Calculated properties

Ru2CrGe (space group Fm-3m) / DFT (r2SCAN) / Curie Weiss temperature -393 K; vs experiment: Curie-Weiss temperature = -193 K (Heusler, magnetic susceptibility)
YMn2BC (space group No. 8) / DFT (r2SCAN) / Curie Weiss temperature -502 K
europium nickel germanide (EuNiGe<sub>3</sub>) (space group I4mm, No. 107) / r²SCAN+U / Curie Weiss temperature -9.4 K; vs experiment: Curie-Weiss temperature = 5.3 K (for Eu, by a Curie–Weiss fit, on a polycrystal)
magnesium cobalt antimonide (MgCoSb) (space group R-3m, No. 166) / DFT (r2SCAN) / Curie Weiss temperature -222 K
copper manganese oxide (CuMn<sub>4</sub>O<sub>8</sub>) (space group C2/m, No. 12) / DFT (r2SCAN) / Curie Weiss temperature 25 K
ruthenium iridium oxide (RuIrO<sub>4</sub>) (space group Cmmm, No. 65) / DFT (r2SCAN) / Curie Weiss temperature 130 K
intermetallic MgTi<sub>3</sub> (space group P-6m2, No. 187) / DFT (r2SCAN) / Curie Weiss temperature -0.51 K
intermetallic Ti<sub>3</sub>Fe<sub>2</sub>Sn<sub>3</sub> (space group P-62m, No. 189) / DFT (r2SCAN) / Curie Weiss temperature -114 K / magnon bandwidth 350 meV / fastest magnon speed 110 km/s / slowest magnon speed 77 km/s
BaEuCu<sub>2</sub>Se<sub>2</sub>F<sub>2</sub> (space group P4mm, No. 99) / r²SCAN+U / Curie Weiss temperature -1.2 K
elemental manganese (space group Im-3m, No. 229) / DFT (r2SCAN) / Curie Weiss temperature -1450 K
intermetallic Sc<sub>2</sub>ZrFe (space group Cmcm, No. 63) / DFT (r2SCAN) / Curie Weiss temperature -3.1 K / fastest magnon speed 78 km/s
Hf2Mn3Si (space group P63/mmc) / DFT (r2SCAN) / Curie Weiss temperature -919 K